crystal  symmetry  case  functional  remark  result  observed
Gd2CI  R-3m  -  r2SCAN meta-GGA  -  V/N 23.8 A^3/atom  -
PHF2  Cm  -  r²SCAN+D4  -  total magnetic moment per atom 0.00 μB per atom  -
vacancy-ordered double perovskite SnCs2Cl6  Fm-3m  -  DFT (PBE)  -  mass per unit volume 3.19 g/cm³; energy relative to the most stable decomposition products -129 meV/atom; atomisation energy per atom 3.03 eV/atom  -
Cs2UO4  I4/mmm  -  HSE06 hybrid DFT  -  total magnetic moment per atom 0.00 μB per atom  -
PaGeO4  I41/amd  -  r2SCAN meta-GGA  -  ΔH_f -2.79 eV/atom  -
FeV3  Pm-3n  -  r2SCAN meta-GGA  -  modulus of elasticity in shear 89 GPa; Young's modulus E 230 GPa  -
Ca2BiO6As  Cmcm  -  r2SCAN meta-GGA  -  V/N 16.4 A^3/atom  Ca2BiO6As (Cmc21): volume 14.75 Å³/atom (diffraction)
CdSrO2  R-3m  -  r²SCAN+rVV10  -  total magnetic moment per atom 0.00 μB per atom  -
RhEuH3  Pm-3m  -  r2SCAN meta-GGA  -  mass per unit volume 8.29 g/cm³; energy relative to the most stable decomposition products -13 meV/atom; atomisation energy per atom 3.56 eV/atom; DOS at the Fermi level 0.72 per eV per atom  -
CoFe2S6  P21  -  r²SCAN+rVV10  -  calculated band gap 0.05 eV  -
FeZn2O3  Cmc21  -  r²SCAN+U  -  highest magnetic moment on any atom 3.26 μB; magnetization 0.00 T; FM stabilisation energy against the most favourable competing order -75 meV per magnetic atom  -
antiperovskite Mn3CuN  Pm-3m  -  r2SCAN meta-GGA  the magnetic order is undecided  total magnetic moment per atom 2.14 μB per atom  -
Cu2NaKO4  Pmmn  -  r²SCAN+rVV10  -  V/N 14.4 A^3/atom  -
Cu3MnO5  P2/m  transition: Curie  PBE force theorem  -  Curie-Weiss temperature Θ_CW from force-theorem exchange parameters -435 K  -
SnTl2Br6  Fm-3m  -  HSEsol  -  ΔH_f -0.83 eV/atom  -
HfF4  I4/mmm  -  r2SCAN meta-GGA  -  total magnetic moment per atom 0.00 μB per atom  -
MoSm2SiO8  I-4m2  -  r2SCAN meta-GGA  -  mass per unit volume 5.46 g/cm³; energy relative to the most stable decomposition products 37 meV/atom  -
Bi2Mg2LiCs  P-3m1  -  r2SCAN meta-GGA  -  calculated band gap 1.12 eV  -
Sr2(ClO4)4·5H2O  C2  -  r²SCAN+rVV10  -  V/N 10.7 A^3/atom  -
InMg2LiS4  I-4  -  r²SCAN+rVV10  -  V/N 22.5 A^3/atom  -
LaFe3Co2  P6/mmm  -  DFT (PBE)  -  highest magnetic moment on any atom 2.52 μB; magnetization 1.27 T; magnitude of the spin polarisation of the Fermi-level density of states 67 %; FM stabilisation energy against the most favourable competing order 82 meV per magnetic atom  -
KBa2BrO6  Fm-3m  -  r2SCAN meta-GGA  -  total magnetic moment per atom 0.00 μB per atom  -
K2O  P42/mnm  -  DFT (PBE)  -  ΔH_f -0.98 eV/atom  K2O (cubic, Fm-3m): formation enthalpy -363 kJ/mol
NbTiN2  R-3m  -  the RPA on formation and cohesion (on PBEsol's orbitals)  from hcp Ti  formation energy in the random phase approximation -1.40 eV/atom  -